NaBrO₃ (sodium bromate) (P2₁3, #198) | r²SCAN | formation energy -0.61 eV/atom [experiment: formation enthalpy = -334.1 kJ/mol (298.15 K, National Bureau of Standards evaluation of thermochemical measurements)]
Pb2SiO5 (C2/c) | r2SCAN+rVV10 | formation energy -1.85 eV/atom